DFT results

PBE+D3(BJ) run on SbGaP2 [P3m1] finished: density = 4.201 g/cm³, mean distance to the nearest neighbour = 2.431 Å, lattice constant a = 3.812 Å, lattice constant c = 7.961 Å, mean distance from the P site to its first shell of neighbours = 2.466 Å
mBJ run on HfGe3O8 [C2/m], on the lattice of TiGe3O8 finished: calculated band gap = 4.37 eV
GGA-PBEsol run on YAlN2 [P4/mmm] finished: lowest optical phonon at the zone centre (negative if imaginary) = -308.9 cm⁻¹
GGA-PBE run on TiWAl6 intermetallic [#123], -1.6% biaxial strain in the (001) plane finished: strain normal to the (001) plane = 0.653 %
HSE run on wurtzite MgO [P63mc], -3% biaxial strain in the (11-20) plane finished: calculated band gap = 5.08 eV [experimental value: unstrained MgO (cubic, Fm-3m): band gap 7.5 eV]
rev-vdW-DF2 run on trigonal Ge2Sb2Te5, +1.8% shear strain between [11-20] and [0001] finished: energy relative to the unstrained cell = 0.971 meV/atom, shear stress = 0.570 GPa
r²SCAN run on β-ZnNi [#221] finished: volume = 11.6 Å³/atom [experimental value: volume 12.30 Å³/atom (diffraction)]
GGA-PBEsol run on Au2O3 [Fdd2], at 6 GPa finished: volume = 12.4 Å³/atom [experimental value: Au2O3 (Fdd2) at ambient pressure: volume 12.95 Å³/atom (diffraction)]
HSE06@PBE run on SnSi5Ge6 [Cm] finished: calculated smallest direct gap = 0.855 eV
PET-OMat-S (machine-learned potential) run on beta-Si3N4, +0.5% biaxial strain in the (0001) plane finished: volume = 10.7 Å³/atom [experimental value: unstrained Si3N4 (P63/m): volume 10.40 Å³/atom (295 K, diffraction)]
PBE+D2 run on fcc Fe [#225] (remark: doubtful) finished: magnetic moment = 0.45 μB/atom [experimental value: Fe (fcc, Fm-3m): saturation moment per atom 2.5 μB (film, metastable fcc, epitaxial, high-spin, lattice constant 3.65 A)]
mBJ run on SnZrSrPbO6 [#123] finished: calculated smallest direct gap = 3.876 eV
GGA-PBEsol run on lead mercury sulfide PbHgS2 [#166] finished: formation energy = -0.30 eV/atom
GGA-PBE run on Sr2HfZrO6 [P4/mbm], -2.4% biaxial strain in the (001) plane finished: lattice constant a = 5.657 Å, lattice constant c = 8.478 Å, density = 6.620 g/cm³, mean distance to the nearest neighbour = 2.177 Å, shortest distance from Hf to its first shell of neighbours = 2.057 Å, longest distance from Hf to its first shell of neighbours = 2.106 Å
GGA-PBEsol run on GaInAsP [#31] finished: volume = 24.0 Å³/atom
GFN1-xTB (tight binding) run on ordered Sn0.5Ge0.25Si0.25 [#115] finished: elastic constant C44 = 19.23 GPa, Poisson's ratio (Hill average) = 0.388, Vickers hardness (empirical estimate) = 2.392 GPa, longitudinal speed of sound in a polycrystal = 4.157 km/s, transverse speed of sound in a polycrystal = 1.775 km/s, elastic Debye temperature = 196.9 K
GGA-PBEsol run on Sn6S5Se [P-3m1], on the lattice of Pb6S5Se finished: elastic constant C44 = 37.78 GPa, Poisson's ratio (Hill average) = 0.224, longitudinal speed of sound in a polycrystal = 3.996 km/s, transverse speed of sound in a polycrystal = 2.383 km/s, elastic Debye temperature = 264.6 K
GGA-PBEsol run on lithium hafnium molybdenum oxide Li2HfMoO6 [#146] (remark: doubtful) finished: electron effective mass = 1.31 m_e
RPBE run on YFe2 intermetallic [#227] finished: magnetic moment = 0.98 μB/atom [experimental value: saturation moment per atom 0.967 μB (cubic, magnetization)]
optB88-vdW run on marcasite-type OsSb2 finished: hole mass (harmonic mean over directions) = 0.501 m_e
GGA-PBE run on rock salt HgTe, started as R-3m finished: volume = 28.9 Å³/atom [experimental value: HgTe (F-43m): volume 33.70 Å³/atom (diffraction)]
GFN1-xTB (tight binding) run on silver copper mercury iodide AgCuHgI4 [#16], +1% biaxial strain in the (001) plane finished: energy relative to the unstrained cell = 0.671 meV/atom, mean in-plane stress, positive in tension = 0.294 GPa
EAM (force field) run on Ag [#139] finished: volume = 17.6 Å³/atom [experimental value: Ag (Fm-3m): volume 17.06 Å³/atom (diffraction)]
GGA-PBEsol run on Sr [Im-3m], -0.8% biaxial strain in the (001) plane finished: density = 2.851 g/cm³, mean distance to the nearest neighbour = 4.048 Å, shortest distance from Sr to its first shell of neighbours = 4.048 Å, longest distance from Sr to its first shell of neighbours = 4.048 Å, strain normal to the (001) plane = 1.364 % [experimental value: unstrained Sr (γ, bcc, Im-3m): density 2.52 g/cm³ (high-temperature phase, actual measurement temperature unclear)]